We ran HSE06 on calcite-type FeCO₃ and found that its Fe spin moment is 3.50 μB. As measured, it has an ordered moment of 5 μB (calcite type, for Fe, neutron diffraction).
When hexagonal FeGe [P6/mmm] is calculated with r2SCAN, the Fe spin moment is 2.34 μB. In experiments on FeGe (P6/mmm), the ordered moment is 1.7 μB (hexagonal, for Fe, neutron diffraction).
When Fe₂B₂O₅ [P1̄] is calculated with revTPSS, the Fe spin moment is 3.33 μB.
When the iron aluminum oxide FeAl₂O₄ [Fd3̄m] is calculated with MS2, the Fe spin moment is 3.19 μB.
We ran r2SCAN0 on FeSO4 [Pnma] and found that its Fe spin moment is 3.47 μB. Experiment gives FeSO4 (orthorhombic, Cmcm) an ordered moment of 4.1 μB (for Fe, 4.2 K).
When orthorhombic FeSe₂ is calculated with PBE+U, the Fe spin moment is 3.43 μB.
We ran HSE06 on the potassium iron oxide KFeO₂ [Pbca] and found that its Fe spin moment is 3.72 μB. Experiment gives it an ordered moment of 3.91 μB (for Fe, neutron powder diffraction).
When orthorhombic perovskite TbFeO₃ is calculated with HSE06 (remark: 4f moments left out), the Fe spin moment is 3.98 μB. Measurements on it find an ordered moment of 4.8 μB (for Fe, 97 K).
When theta-Fe₄Al₁₃ is calculated with rev-vdW-DF2, the Fe spin moment is 0.00 μB.
We ran r2SCANh on inverse Heusler Fe₂CoGa and found that its Fe spin moment is 2.98 μB and its Co spin moment is 1.78 μB.
When the iron germanide Fe₂Ge₃ [P4̄c2] is calculated with vdW-DF3-opt2, the Fe spin moment is 0.00 μB.
We ran optB88-vdW on spinel CdFe2O4 [Fd-3m] and found that its Fe spin moment is 3.58 μB.